Simulation summary

HSE06 gives MgCu2SnS4 (space group I-42m) a calculated bandgap energy of 1.52 eV. In experiments on MgCu2SnS4 (I-42m), the band gap is 1.6 eV.
rev-vdW-DF2 gives FeAs (space group I4<sub>1</sub>md) an E<sub>form</sub> of -0.02 eV atom⁻¹. In experiments on FeAs (westerveldite, Pnma), the formation enthalpy is -43.51 kJ/mol (298.15 K).
PBEsol predicts that ordered Hf<sub>0.25</sub>Ti<sub>0.75</sub>Si<sub>0.5</sub>Ge<sub>0.5</sub> (space group Pm) (uniaxially strained by +0.5% along [001]) has an average volume per atom of 15.7 A^3/atom.
MACE-MPA-0 (machine-learned potential) predicts that Al<sub>2</sub>Co<sub>5</sub>Mo (space group R-3m) has a bulk modulus of 216 GPa.
rev-vdW-DF2 predicts that TaSe<sub>2</sub> (space group R-3m) (biaxially strained by +1.6% in the (0001) plane) has an electronic density of states near the Fermi level (within about 0.2 eV) of 0.586 states/eV per atom, a mean Fermi speed of 4.607 10⁵ m/s, a ΔE vs. the undeformed cell of 4.605 meV per atom and an average in-plane stress (σ<sub>xx</sub> + σ<sub>yy</sub>)/2 (tensile > 0) of 2.149 GPa.
PBEsol predicts that ordered ZnSn<sub>0.5</sub>Si<sub>0.5</sub>As<sub>2</sub> (space group I-4) has an electron band mass of 0.04 mₑ.
r2SCAN+D3(BJ) predicts that massicot (PbO) (uniaxially strained by +0.8% along [001]) has a ΔE vs. the undeformed cell of 0.313 meV per atom and a longitudinal stress in uniaxial tension (+) or compression (−) of 0.700 GPa.
r2SCAN predicts that PbRuLaSi (space group P2<sub>1</sub>/m) has an E<sub>form</sub> of -0.74 eV atom⁻¹.
r2SCAN gives VTaNb<sub>3</sub>N<sub>5</sub> (space group Cm) (biaxially strained by +1% in the (001) plane) an average volume per atom of 10.6 A^3/atom.
HISS predicts that TiV2Cr (space group Fm-3m) has an average volume per atom of 13.1 A^3/atom.
HSE06 gives Ba2CaS3 (space group P-3m1) an E<sub>form</sub> of -2.26 eV atom⁻¹.
r2SCAN predicts that In4BAs3Sb2 (space group Cm) (-1% biaxial strain in the (001) plane) has a longest Sb–X distance (X = first-shell neighbor) of 2.444 Å and an out-of-plane strain normal to (001) of 0.767 %.
rigid-ion Morse (force field) predicts that triclinic CaGe<sub>2</sub>O<sub>5</sub> (remark: doubtful) has an average volume per atom of 11.8 A^3/atom. In the lab, it shows a volume of 11.35 Å³/atom (diffraction).
PBEsol gives AgYS<sub>2</sub> (space group C2/m) a directional harmonic mean hole mass ⟨1/m<sub>h</sub>*⟩⁻¹ of 0.436 mₑ, an isotropic shear modulus μ (Hill approximation) of 22.52 GPa, a Young's modulus (Voigt–Reuss–Hill average) of 59.81 GPa, a ν<sub>H</sub> of 0.328 and a polycrystalline longitudinal sound velocity of 4.252 km/s.
GW (G₀W₀@r2SCAN) gives CdCa<sub>3</sub>O<sub>4</sub> (space group Pmmm) an absorption edge at α = 10 μm⁻¹ of 5.203 eV, a 589 nm reflectivity of 9.767 %, a RI at 589 nm of 1.909, an optical extinction coefficient at a wavelength of 589 nm of 0.000, a RI at 193 nm of 2.246 and an optical extinction coefficient at a wavelength of 193 nm of 0.420.
r2SCAN predicts that ReAg<sub>2</sub>F<sub>6</sub> (space group P-3m1) has an E<sub>form</sub> of -1.79 eV atom⁻¹.
PBEsol predicts that NiRu<sub>3</sub> (space group Imm2) has an average volume per atom of 12.7 A^3/atom.
PBEsol gives Mg2Cd2ZnSe5 (space group Imm2) a polycrystalline longitudinal sound velocity of 4.013 km/s, a polycrystalline transverse sound velocity of 1.902 km/s and a Debye temperature from elastic constants of 214.7 K.
PBEsol gives RhCo<sub>4</sub> (space group I4/m) (at 16 GPa) an electronic density of states near the Fermi level (within about 0.2 eV) of 1.565 states/eV per atom, a spin polarization around the Fermi energy of -15.07 %, a maximum spin magnetic moment on a single atom of 1.516 μB, a magnetocrystalline anisotropy energy (MAE, easy axis positive) of 0.038 meV per atom, a MAE per unit volume (positive for easy-axis anisotropy) of 0.584 MJ/m³ and an orbital magnetic moment μ<sub>L</sub> of the most magnetic species of 0.065 μB.
r2SCAN gives Pd<sub>5</sub>YInAsP (space group P4mm) an E<sub>form</sub> of -0.80 eV atom⁻¹.
WC predicts that alpha-Pd<sub>3</sub>Nb (at 4 GPa) has an electronic density of states near the Fermi level (within about 0.2 eV) of 0.472 states/eV per atom and a mean Fermi speed of 4.556 10⁵ m/s.
HSE12s gives SnPb<sub>3</sub>Se<sub>4</sub> (space group I4/mmm) an absorption edge at α = 10 μm⁻¹ of 1.404 eV, a 589 nm reflectivity of 50.70 %, a RI at 589 nm of 5.351, an optical extinction coefficient at a wavelength of 589 nm of 1.757, a RI at 193 nm of 0.825 and an optical extinction coefficient at a wavelength of 193 nm of 1.487.
WC predicts that PbCsI<sub>3</sub> (space group Cmcm) (biaxially strained by -0.8% in the (001) plane) has a ΔE vs. the undeformed cell of 0.712 meV per atom and an average in-plane stress (σ<sub>xx</sub> + σ<sub>yy</sub>)/2 (tensile > 0) of -0.203 GPa.
PET-OMat-S (machine-learned potential) gives Co<sub>4</sub>Mn<sub>3</sub>Ge (space group Cmcm) an average volume per atom of 11.6 A^3/atom.
AM05 predicts that Al<sub>5</sub>Co<sub>4</sub>Ta (space group P4/mmm) (biaxially strained by +0.5% in the (001) plane) has a calculated bandgap energy of 0.00 eV.
PBEsol predicts that Ru4Cu3Ag2 (space group Imm2) has an electronic density of states near the Fermi level (within about 0.2 eV) of 0.937 states/eV per atom.
B3PW91 predicts that ordered CuI<sub>0.75</sub>Cl<sub>0.25</sub> (space group P-43m) (biaxially strained by -0.5% in the (001) plane) (remark: doubtful: differences from other cells or methods may come from unequal k-meshes, smearings or other settings) has a calculated E<sub>g</sub>^dir of 2.604 eV.
SCAN+rVV10 predicts that ZnPt<sub>4</sub>Fe (space group P4/mmm) ((001) in-plane biaxial strain of -4.5%, no out-of-plane cell relaxation) has a total magnetic moment per atom of 0.60 μB/atom.
HSEsol+SOC gives Ba3S (space group Cmme) a calculated bandgap energy of 0.00 eV.
MEAM (force field) gives Ni<sub>5</sub>CoFe<sub>4</sub>Mn<sub>2</sub> (space group Pmm2) (uniaxially strained by -1% along [010]) a ΔE vs. the undeformed cell of 0.589 meV per atom and a longitudinal stress in uniaxial tension (+) or compression (−) of -1.595 GPa.
MEAM (force field) predicts that Ni<sub>4</sub>Co<sub>2</sub>FeMn (space group Pmm2) ((001) in-plane biaxial strain of -4.5%, no out-of-plane cell relaxation) has a ΔE vs. the undeformed cell of 70.38 meV per atom and an average in-plane stress (σ<sub>xx</sub> + σ<sub>yy</sub>)/2 (tensile > 0) of -24.95 GPa.
HSE06 predicts that Cs2InCrI6 (space group Fm-3m) (remark: not the ground state) has an E<sub>form</sub> of -1.14 eV atom⁻¹.